First-principles data

Compound  Symmetry  Case  Functional  Remark  Volume [Å³/atom]  expt.
LaZn2GeC  Cmcm  +1.6% biaxial strain in the (001) plane  PET-MAD-S 1.6 (machine-learned potential)  -  18  -
ZnS (zinc(II) sulfide)  #194  -  DFT-LDA  -  15  ZnS (10-layer polytype, P63mc): volume 19.76 Å³/atom (diffraction)
Ca2Pt2Pd2P3  I-4m2  -  HSE  -  18  -
C6HBr2N3O6  #5  at 3 GPa  r2SCAN+D3(BJ)  -  12  C6HBr2N3O6 (C2) at ambient pressure: volume 14.61 Å³/atom (296 K, diffraction)
Ge6Se5  C2/m  -  GGA-PBEsol  -  21  -
EuAg2Si2  #139  (110) biaxial strain, ε = -0.8%  PET-OMat-S (machine-learned potential)  -  20  unstrained EuAg2Si2 (I4/mmm): volume 19.48 Å³/atom (diffraction)
CaIrO3-type iron sesquioxide  -  (001) biaxial strain, ε = -1.6%  rigid-ion Morse (force field)  -  9  unstrained Fe2O3 (R-3c): volume 10.09 Å³/atom (diffraction)
Li2MgSiS4  #82  (001) biaxial strain, ε = -2%  r²SCAN  -  20  -
BaSbO3  #12  under uniaxial strain of +1.5% in the [001] direction  HSE  -  15  -
Mn4FePtNi4  #83  -  HISS  doubtful: it relaxed to a cell whose proportions differ from the given one's by over 8%  14  -
MgCd6ZnS8  #111  -  HSE  -  24  -
K2TiBr4I2  #12  -  r²SCAN  -  35  -
Zr2Ni4GaSb  #164  under uniaxial strain of -1% in the [1-100] direction  GGA-PBEsol  -  15  -
BeMnS2  I-42d  -  r²SCAN  -  18  -
LaScGeN2O2  #156  -  MACE-MPA-0 (machine-learned potential)  -  16  -
Li2SrGeSe4  #121  at 2 GPa  HSE  -  23  -
CuAlTe2 (copper aluminum telluride)  #31  -  GGA-PBEsol  -  27  -
Pt2Zn4AlSi  #187  -  r²SCAN  -  15  -
VTiTaGe3  Imm2  at 5 GPa  GGA-PBEsol  -  16  -
Ga4NAs2Sb  #160  -  PET-OMat-S (machine-learned potential)  -  22  -
Cu2CdSiSe2Te2  #42  -  HSE  -  25  -
AlB2-type vanadium diboride  -  -  SOGGA11  -  8  volume 7.82 Å³/atom (diffraction)
YFeGa  #129  (110) biaxial strain, ε = +1%  GGA-PBEsol  -  19  -
coesite (SiO2)  C2/c  -0.8% uniaxial strain along [001]  BKS (force field)  -  12  unstrained SiO2 (C2/c): volume 12.71 Å³/atom (diffraction)
LiScInAl  #47  -  r²SCAN  -  19  -
Sr3Ru2O7 (SRO327)  #139  -  HSE  -  13  volume 12.96 Å³/atom (diffraction)
TiMoN  #109  under uniaxial strain of +1% in the [110] direction  GGA-PBEsol  -  12  -
SO2Cl2  Fdd2  -  rev-vdW-DF2  doubtful: it relaxed to a cell whose proportions differ from the given one's by over 8%  21  -
MgHgZn2S4  #121  -  MACE-MPA-0 (machine-learned potential)  -  22  -
C4H20B4Cl2N2O6  P-1  -  r2SCAN+D4  -  9  -
IrRuO3  #221  -  GGA-PBEsol  doubtful  11  -
TiCrIrZn  #216  magnetic configuration: parallel  GGA-PBEsol  -  14  -